Task: estimate the rVV10 result for C6Cl6 (P2_1/c) (+1% biaxial strain in the (100) plane, other dimensions held).
Answer: average electron effective mass 0.72 m₀

Q: What does mBJ give for BaAg2SiO3Se (Cmm2)?
A: The average electron effective mass is 0.46 m₀.

Task: estimate the MS1 result for ZnAl2Se4 (R-3m).
Answer: average electron effective mass 0.38 m₀

Q: What does HSE06 give for Cs3KRb2O6 (Imm2) (-1.2% biaxial strain in the (001) plane)?
A: The average electron effective mass is 0.66 m₀.

Q: What does r²SCAN give for MgCd3Se3Te (Amm2) (on the lattice of MgZn3Se3Te) (remark: doubtful: a control may not isolate what it is meant to, or may not be quite as described)?
A: The average electron effective mass is 0.15 m₀.

Task: estimate the rev-vdW-DF2 result for InGa7Se5S3 (P3m1) (-4.5% biaxial strain in the (0001) plane, other dimensions held).
Answer: average electron effective mass 0.55 m₀

Q: What does r²SCAN-L give for MgLi2GeS4 (I-42m) (on the lattice of MgLi2SnS4) (remark: doubtful)?
A: The average electron effective mass is 0.67 m₀.

Task: estimate the revTPSS result for Ba2AgSbO6 (I4/m) (+2.4% uniaxial strain along [001]) (remark: doubtful).
Answer: average electron effective mass 2.04 m₀

Task: estimate the TASK result for AlAsSSe3 (P1).
Answer: average electron effective mass 0.74 m₀

Task: estimate the r²SCAN result for Li3ClI2 (Imm2) (remark: doubtful).
Answer: average electron effective mass 0.42 m₀

Q: What does HSE06 give for SrMgYTaO6 (F-43m) (on the lattice of BaMgYTaO6)?
A: The average electron effective mass is 1.00 m₀.

Task: estimate the PBEsol result for Ca2CdO3 (P-3m1).
Answer: average electron effective mass 0.37 m₀

Q: What does PBEsol give for chalcopyrite AgGaTe2 (+1.5% biaxial strain in the (001) plane) (remark: doubtful: the gap is so narrow that the bands may be inverted)?
A: The average electron effective mass is 0.03 m₀.

Q: What does LDA give for SbInO3 (Cm)?
A: The average electron effective mass is 0.43 m₀.

Task: estimate the GLLB-SC result for InGaP2 (P3m1) (-1.5% biaxial strain in the (0001) plane).
Answer: average electron effective mass 0.19 m₀
When InGaP2 (alloy, F-43m) is measured, the electron mass is 0.092 m_e (film, optically detected cyclotron resonance).

Q: What does r²SCAN give for Al2Se3 (Pna21) (remark: doubtful)?
A: The average electron effective mass is 0.17 m₀.

Task: estimate the rVV10 result for C2N2S2Se (Pnma).
Answer: average electron effective mass 0.75 m₀

Q: What does PBEsol+D3(BJ) give for AsS3F (Pc) (remark: doubtful)?
A: The average electron effective mass is 1.03 m₀.

Q: What does revTPSS give for Bi2S3 (Pccn)?
A: The average electron effective mass is 0.34 m₀.
Measurements on Bi2S3 (Pnma) find an electron mass of 0.76 m_e (polycrystal, 3.4e+19 carriers per cm³, 295 K).

Task: estimate the rVV10 result for C10H10Br4N2Pt (C2/m) (on the lattice of C10H10Cl4N2Pt).
Answer: average electron effective mass 2.28 m₀

Task: estimate the r²SCAN result for Ga4AlP5 (R3m).
Answer: average electron effective mass 0.35 m₀

Task: estimate the HSE06 result for Mn4Si7 (P-4c2).
Answer: average electron effective mass 1.45 m₀

Q: What does PBEsol give for SrCa2In2As4 (P1) (P1 order) (remark: doubtful: the gap is so narrow that the bands may be inverted)?
A: The average electron effective mass is 0.29 m₀.

Task: estimate the r²SCAN+D3(BJ) result for Cl (Pbca) (at 6 GPa).
Answer: average electron effective mass 0.89 m₀

Q: What does PBEsol give for alpha-V2O5 (+1.5% shear strain between [001] and [010])?
A: The average electron effective mass is 2.68 m₀.

Q: What does WC give for Be4MgTe5 (I-4m2) (remark: doubtful)?
A: The average electron effective mass is 0.36 m₀.

Task: estimate the HSE06+D3 result for C4H12Br4FeAs (F-43m) (at 3 GPa) (remark: doubtful).
Answer: average electron effective mass 2.13 m₀

Q: What does PBEsol+D3 give for AgBi2S3F (P21/m)?
A: The average electron effective mass is 0.35 m₀.

Q: What does PBEsol give for Ca2ZrSnO6 (Pmm2)?
A: The average electron effective mass is 0.40 m₀.

Task: estimate the GFN1-xTB (tight binding) result for GaB3N4 (Imm2) (at 2 GPa).
Answer: average electron effective mass 0.77 m₀

Q: What does rVV10 give for C6H4BCl3N2Se (C2/m) (at 4.5 GPa)?
A: The average electron effective mass is 2.29 m₀.

Task: estimate the TASK result for C14H8Se2 (P2_1/c) (+2% biaxial strain in the (100) plane).
Answer: average electron effective mass 2.57 m₀